formula; space group; experiment; method; atomic volume [Å3/atom]
MgPb3SnTe5; R3m, No. 160; -; DFT-PBEsol; 31.4
Co7Ag; Fm-3m, No. 225; -; EAM (force field); 12.1
h-boron nitride; P6_3/mmc, No. 194; volume 9.04 Å³/atom (diffraction); rVV10; 9.1
NiAl3; C2/m; -; DFT (LDA); 13.3